With spline MEAM (force field), we obtain for molybdenum (Mo) (Im-3m) (at a pressure of 12 GPa) a cell volume per atom of 15.2 A^3/atom. Experimentally, Mo (Im-3m) at ambient pressure has a volume of 15.57 Å³/atom (diffraction).
With MACE-MPA-0 (machine-learned potential), we obtain for Sc2O2Te (I4/mmm) a cell volume per atom of 16.3 A^3/atom.
Calculations on body-centered cubic nickel with DFT-PBEsol yield a cell volume per atom of 10.5 A^3/atom. In experiments on Ni (Fm-3m), the volume is 10.94 Å³/atom (diffraction).
With DFT-PBEsol, we obtain for Pb₂GaTaN₄ (P4mm) a cell volume per atom of 14.6 A^3/atom.
Calculations on CoRu₃Si₈ (Pm-3m) with SevenNet-l3i5 (machine-learned potential) yield a cell volume per atom of 14.7 A^3/atom.
Calculations on W₂S₃Se (P3m1) with GFN1-xTB (tight binding) yield a cell volume per atom of 17.4 A^3/atom.
With SevenNet-l3i5 (machine-learned potential), we obtain for ScYO₃ (R-3c) a cell volume per atom of 14.4 A^3/atom.
With DFT-r2SCAN, we obtain for Pt₃PdSi₄ (Pm) a cell volume per atom of 15.0 A^3/atom.
Calculations on TiVC₂ (R-3m) (under biaxial strain of -2% in the (11-20) plane) with DFT-PBE yield a cell volume per atom of 9.3 A^3/atom.
Calculations on AuTe₂Cl (Cmcm) (at a pressure of 1.5 GPa) with DFT-PBEsol yield a cell volume per atom of 25.3 A^3/atom. Experiment gives AuTe2Cl (Cmcm) at ambient pressure a volume of 26.16 Å³/atom (diffraction).
With DFT (LDA), we obtain for zirconium titanate (ZrTiO₄) (Cmmm) a cell volume per atom of 11.3 A^3/atom.
With DFT-PBE, we obtain for HfSi₆C₇ (R3m) a cell volume per atom of 11.2 A^3/atom.
With DFT-r2SCAN, we obtain for lanthanum hexaboride (LaB₆) (Pm-3m) (under biaxial strain of -3% in the (111) plane) a cell volume per atom of 9.9 A^3/atom. In the lab, unstrained LaB6 (Pm-3m) shows a volume of 10.26 Å³/atom (diffraction).
Calculations on InAlPAs (R3m) with DFT-PBE yield a cell volume per atom of 24.9 A^3/atom.
Calculations on zirconium(IV) telluride (ZrTe₂) (P-3m1) with DFT-PBEsol yield a cell volume per atom of 28.5 A^3/atom.
Calculations on Tl₂InBr₃ (Cmmm) with PET-MAD-S 1.6 (machine-learned potential) yield a cell volume per atom of 31.9 A^3/atom.
With MACE-MPA-0 (machine-learned potential), we obtain for GeSc₂Te₄ (I-4m2) (at a pressure of 4 GPa) a cell volume per atom of 27.4 A^3/atom.
Calculations on TiHfCN (P4/mmm) (under biaxial strain of +0.75% in the (001) plane) with MACE-MPA-0 (machine-learned potential) yield a cell volume per atom of 11.2 A^3/atom.
Calculations on NbFeCo₃Cu₃ (P-4m2) (-3.6% [001] uniaxial strain) with PET-OMat-S (machine-learned potential) yield a cell volume per atom of 12.0 A^3/atom.
Calculations on CoPdSi₄ (R-3m) (-1% [0001] uniaxial strain) with AM05 yield a cell volume per atom of 14.0 A^3/atom.
With PET-MAD-S 1.6 (machine-learned potential), we obtain for Sc₂PbS₄ (Pnma) (under biaxial strain of +2.4% in the (001) plane) a cell volume per atom of 22.4 A^3/atom. Experimentally, unstrained Sc2PbS4 (Pnma) has a volume of 21.40 Å³/atom (diffraction).
With DFT (LDA), we obtain for In₃GaP₃Sb (Pm) (+0.5% [010] uniaxial strain) a cell volume per atom of 25.7 A^3/atom.
Calculations on TiTaVN₃ (Imm2) with DFT-r2SCAN yield a cell volume per atom of 9.7 A^3/atom.
With MACE-MPA-0 (machine-learned potential), we obtain for TaW₃Si₈ (I4/mmm) (+2% [001] uniaxial strain) a cell volume per atom of 13.8 A^3/atom.
Calculations on SiGe (P6₃mc) (under biaxial strain of -4.5% in the (0001) plane) with DFT (LDA) yield a cell volume per atom of 19.1 A^3/atom.
With DFT-r2SCAN, we obtain for InGaAsSb (R3m) a cell volume per atom of 28.9 A^3/atom.
With PET-MAD-S 1.6 (machine-learned potential), we obtain for zinc telluride (ZnTe) (P6₄22) a cell volume per atom of 26.0 A^3/atom. In the lab, ZnTe (F-43m) shows a volume of 28.08 Å³/atom (diffraction).
With PET-OMat-S (machine-learned potential), we obtain for Zn₆S₅Se (P-4m2) (+4.5% [110] uniaxial strain) a cell volume per atom of 21.0 A^3/atom.
Calculations on In (Im-3m) with LAK yield a cell volume per atom of 29.5 A^3/atom. Measurements on In (I4/mmm) find a volume of 26.02 Å³/atom (diffraction).
With r2SCAN+D3(BJ), we obtain for Ga₅NP₃As (Imm2) a cell volume per atom of 18.4 A^3/atom.
With PET-OMat-S (machine-learned potential), we obtain for cubic germanium(II) telluride a cell volume per atom of 27.0 A^3/atom. In experiments on it, the volume is 27.16 Å³/atom (diffraction).
Calculations on LaZn (Pm-3m) with MACE-MPA-0 (machine-learned potential) yield a cell volume per atom of 26.7 A^3/atom. Experimentally, it has a volume of 26.37 Å³/atom (diffraction).